Simulation summary

- IrNiCu (I4mm), under 10 GPa: r²SCAN lattice parameter a 2.602 Å, lattice parameter c 10.40 Å, theoretical density 14.83 g/cc, mean nearest-neighbour distance 2.481 Å, shortest center-to-vertex distance in the Cu coordination polyhedron 2.467 Å, longest Cu–X distance (X = first-shell neighbor) 2.610 Å
- CaLaPd6Au4 (Immm): HSE06 volume 19 Å^3/atom
- FePd2Cu (P4/mmm): optPBE-vdW C12 98.12 GPa, C13 137.9 GPa, C33 185.4 GPa, C44 87.15 GPa, highest spin moment of any atom 3.010 μ_B, Poisson's ratio νH in the Hill approximation 0.344
- B2 cobalt monosilicide, +6.75% shear, axes [001] and [110]: PBEsol (remark: without LO-TO splitting) ω_max(Γ) 356 cm⁻¹; vs measured: unstrained CoSi (P213): highest zone-centre phonon = 420 cm⁻¹ (single crystal, infrared reflectivity)
- Ti2S (P63/mmc): r²SCAN theoretical density 4.406 g/cc, mean nearest-neighbour distance 2.468 Å, lattice parameter a 3.203 Å, lattice parameter c 10.84 Å, mean Ti-site bond distance (CN = 3) 2.468 Å; vs measured: Ti2S (Pnnm): density = 4.8 g/cm³
- Ba3Pb2SnS6 (C2): PBEsol (remark: without LO-TO splitting) ω_max(Γ) 240 cm⁻¹
- LiHf2N3 (P-3m1): PET-OMat-S (machine-learned potential) minimum optical phonon frequency ω_min at the Γ point (imaginary modes negative) 67.50 cm⁻¹, κl,avg (300 K) 11.79 W/(m K), lattice contribution to the thermal conductivity normal to the c axis at 300 K 15.05 W/(m K), c-axis κ_lat at 300 K 5.288 W/(m K), average κL at 300 K (isotopically pure) 11.87 W/(m K)
- Ca3MgCu2 (P4/mmm), +1% biaxial strain in the (100) plane: HSE06 minimum optical phonon frequency ω_min at the Γ point (imaginary modes negative) 64.87 cm⁻¹
- perovskite potassium zinc trifluoride: PBEsol minimum optical phonon frequency ω_min at the Γ point (imaginary modes negative) 118.5 cm⁻¹
- CsRbLi2Mg2O4 (Cm): PBEsol volume 14 Å^3/atom
- AgCdIrH6 (F-43m): N12 (remark: without LO-TO splitting) ω_max(Γ) 2066 cm⁻¹
- LuAlBr5Cl (P1): PET-OMat-S+D3(BJ) (machine-learned potential) volume 29 Å^3/atom
- Hf3TiSe8 (C2/m): r²SCAN (remark: doubtful: the gap is so narrow that the bands may be crossed or inverted) calculated band gap Eg 0.0 eV
- LiVCoAl (F-43m), +1.2% (001) biaxial strain: r²SCAN (remark: without LO-TO splitting) ω_max(Γ) 529 cm⁻¹
- MgSc3N (Pm-3m): PBEsol average DOS within approximately ±0.2 eV of the Fermi level 1.163 states/eV per atom, GH 57.31 GPa, polycrystalline Young's modulus (Hill) 143.5 GPa, C11 145.8 GPa, C12 71.63 GPa, C44 76.75 GPa
- V10CrMo (C2/m): PBEsol (remark: doubtful: it relaxed to a cell whose proportions differ from the given one's by over 8%) longitudinal sound speed in the polycrystalline material 6.168 km s⁻¹, isotropic aggregate VS 2.485 km s⁻¹, Debye temperature from elastic constants 356.7 K
- Sc3GaN4 (Cmmm), using the Sc3InN4 cell parameters: HSE06 calculated band gap Eg 1.7 eV
- VMo (Pm-3m): BEEF-vdW K0 222 GPa
- Te2SeSO8 (Cm), +2% (010) biaxial strain: PBEsol E_strain 1.953 meV atom⁻¹, mean biaxial stress (tension positive) 0.969 GPa
- TaZnGe2 (P4/nmm): HSE06 (remark: doubtful: the cell is unstable against strain in DFT) C11 231.7 GPa, C12 109.6 GPa, C13 91.29 GPa, C33 136.0 GPa, C44 -43.55 GPa
- Zn3Se2Te (Pmm2): HSE06 calculated smallest direct gap 2.008 eV
- yttrium oxyselenide (Y2O2Se) (P-3m1), ε_[11-20] = -2%, uniaxial: r²SCAN lattice parameter a 3.832 Å, lattice parameter c 6.838 Å, theoretical density 5.588 g/cc, mean nearest-neighbour distance 2.402 Å, shortest center-to-vertex distance in the Y coordination polyhedron 2.265 Å, longest Y–X distance (X = first-shell neighbor) 2.287 Å
- MoCu3Zn2 (P4/mmm): PBEsol C33 196.3 GPa, C44 101.1 GPa, Drude ħω_p (rms average over x, y and z) 6.913 eV, in-plane Drude plasma frequency 7.619 eV, free-carrier plasma energy in the c direction 5.221 eV, direction-averaged resistivity scaling figure of merit (ρ0λ) 7.945 10⁻¹⁶ Ω m²
- Ga7AlS8 (P3m1), +1% uniaxial strain along [11-20]: PET-MAD-S 1.6+D3(BJ) (machine-learned potential) minimum optical phonon frequency ω_min at the Γ point (imaginary modes negative) 15.07 cm⁻¹
- Ag2Au (Cmcm), using the Ag2In cell parameters: r2SCAN+rVV10 average DOS within approximately ±0.2 eV of the Fermi level 0.278 states/eV per atom
- MoAlGe (P3212), on the lattice of MoSiGe: LDA average DOS within approximately ±0.2 eV of the Fermi level 0.584 states/eV per atom
- K3TaSeTe3 (R3m), ε_[1-100] = +1.6%, uniaxial: MACE-MPA-0 (machine-learned potential) (remark: without LO-TO splitting) ω_max(Γ) 271 cm⁻¹
- Pb4ZnS5 (I4): r2SCAN+rVV10+SOC formation energy -0.6 eV per atom
- 4H-stannic sulfide: rVV10 (remark: without LO-TO splitting) ω_max(Γ) 330 cm⁻¹; vs measured: SnS2 (P-3m1): highest zone-centre phonon = 339 cm⁻¹ (single crystal, room-temperature far-infrared reflectivity)
- primitive-mixed CuAu copper zinc tin sulphide, -3.6% (001) biaxial strain: LDA minimum optical phonon frequency ω_min at the Γ point (imaginary modes negative) 61.71 cm⁻¹
- Lu2Ir3Ga (R-3m): HISS average DOS within approximately ±0.2 eV of the Fermi level 0.400 states/eV per atom
- NaLuRuH6 (F-43m), +4.5% shear, axes [110] and [001]: r²SCAN E_strain 2.965 meV atom⁻¹, shearing stress (τ) 2.325 GPa